First-principles data

rhombohedral ordered Mg0.25Cd0.75S (R3m); HSE12; calculated Eg (direct) 2.788 eV
rhombohedral Be2HgZn2Se5 (R3m); r2SCAN meta-GGA; enthalpy of formation -0.7 eV per atom
TiGeO4 (I-4), -0.75% biaxial strain in the (001) plane; HSE06 hybrid DFT; lattice parameter a 5.583 angstrom; unit-cell parameter c 8.112 angstrom; density 2.423 g/cm^3; mean distance to the closest neighbouring atom 1.744 angstrom; min. O–1NN distance 1.734 angstrom; maximum distance from O to its first-shell neighbors 1.792 angstrom
tetragonal Ti2Co3Al (P4/mmm), biaxial ε∥ = -0.75%, (001) plane; GGA-PBEsol; magnetic moment per atom 0.3 μB per atom
CaLaIn4 (F-43m); DFT-LDA; atomic volume 25 Å^3/atom
triclinic C11H17NO3 (P1), uniaxial strain ε = +1.5% along [001]; rVV10; atomic volume 8 Å^3/atom; vs experimental value: unstrained C11H17NO3 (P1): volume = 8.79 Å³/atom (150 K, diffraction)
Hf2Ga2C (R-3m); r2SCAN meta-GGA; DOS within ~0.2 eV of EF 0.376 states/eV per atom
Ba4Bi2S (I4/mmm), at 3 GPa; GGA-PBEsol (remark: doubtful: two programs disagree under PBEsol); me* 0.32 m0
orthorhombic YbRuIn2 (Cmcm); r2SCAN meta-GGA (remark: doubtful); enthalpy of formation -0.3 eV per atom
ScAs (P63/mmc), on the lattice of ScSb; DFT-LDA; DOS within ~0.2 eV of EF 0.201 states/eV per atom; avg. Fermi velocity vF 3.867 10⁵ m/s
montroydite (mercury monoxide), uniaxially strained by -2.4% along [010], zero transverse strain; r²SCAN+D3(BJ); calculated Eg (direct) 1.736 eV
monoclinic Cd5Be3S7Te (Cm), uniaxial strain ε = -1% along [010]; HSE06 hybrid DFT; lattice parameter a 13.90 angstrom; b-axis lattice constant 7.736 angstrom; unit-cell parameter c 6.420 angstrom; density 4.527 g/cm^3; mean distance to the closest neighbouring atom 2.271 angstrom; min. Be–1NN distance 2.060 angstrom